We ran r2SCAN on thallium chloroplatinate [Fm-3m, no. 225] and found that its formation energy is -0.99 eV per atom.
When ordered Si0.5Ge0.5 [Pmma, no. 51] (at a pressure of 3 GPa) is calculated with GFN1-xTB (tight binding), the volume is 22.3 Å³ per atom.
We ran PBEsol on 2H-YCuO2 [P63/mmc] (+1.6% uniaxial strain along [0001]) and found that its volume is 15.1 Å³ per atom.
We ran HSE06 on ZrNbAl3Ga intermetallic [R3m, no. 160] and found that its density of states within about 0.4 eV of the Fermi level is 0.339 states/eV per atom, its shear modulus (Hill average) is 97.68 GPa, its Young's modulus (Hill average) is 236.5 GPa, its highest zone-centre vibration of the computed cell is 495.7 cm⁻¹, its energy of mixing from ZrNbAl4 and ZrNbGa4 in the F-43m structure is -26.43 meV/atom and its Poisson's ratio (Hill average) is 0.210.
We ran PET-OMAD-S+D3(BJ) (machine-learned potential) on 2H-WSe2 [P63/mmc] (+2.4% shear strain between [11-20] and [1-100]) (remark: without LO-TO splitting) and found that its highest zone-center phonon is 312 cm⁻¹. In the lab, unstrained WSe2 (P63/mmc) shows a highest zone-centre phonon of 310 cm⁻¹ (resonant Raman scattering).
When LaBiO2S [I4mm, no. 107] is calculated with B3PW91, the calculated smallest direct gap is 3.186 eV.
When Sn2Ge4SiC [Fmm2, no. 42] (uniaxially strained by +2.4% along [001]) is calculated with GFN1-xTB (tight binding) (remark: without LO-TO splitting), the highest zone-center phonon is 499 cm⁻¹.
When Rb3K2AgO2Te [P-4m2, no. 115] is calculated with PBEsol, the volume is 31.7 Å³ per atom.
When CdHgS2 [I-42d] is calculated with r2SCAN, the lowest optical phonon at the zone centre (negative if imaginary) is 28.49 cm⁻¹ and the lattice thermal conductivity along the c axis at 300 K is 1.179 W/(m K).
We ran PBEsol on M'-type gadolinium orthotantalate (biaxial ε∥ = -2%, (001) plane) and found that its largest spin moment on one atom is 6.869 μB, its energy relative to the unstrained cell is 8.884 meV/atom and its mean in-plane stress, positive in tension is -5.912 GPa.
We ran PBEsol on BaPb2O3 [C2/c] and found that its transverse speed of sound in a polycrystal is 1.484 km/s and its elastic Debye temperature is 178.8 K.
When LuBiV2O8 [I-4] is calculated with DD-RSH-CAM, the calculated smallest direct gap is 4.312 eV.
When AlSn3Cu2 intermetallic [Fmm2, no. 42] (uniaxially strained by -1.2% along [010]) is calculated with PBEsol, the density of states within about 0.2 eV of the Fermi level is 0.361 states/eV per atom, the energy relative to the unstrained cell is 0.864 meV/atom and the uniaxial stress, positive in tension is -1.142 GPa.
When wurtz-stannite CZSiS (biaxial ε∥ = +0.75%, (001) plane) is calculated with HSE06, the calculated band gap is 2.63 eV. Experiment gives unstrained Cu2ZnSiS4 (orthorhombic, wurtzite-derived, Pmn21) a band gap of 3.25 eV.
We ran r2SCAN on Ga2AlB3N2P4 [Cm] (+0.75% biaxial strain in the (001) plane) and found that its volume is 13.3 Å³ per atom.
We ran PBEsol on rubidium gold copper sulfide (Rb2AuCuS2) [C2/m, no. 12] and found that its static dielectric constant is 9.3.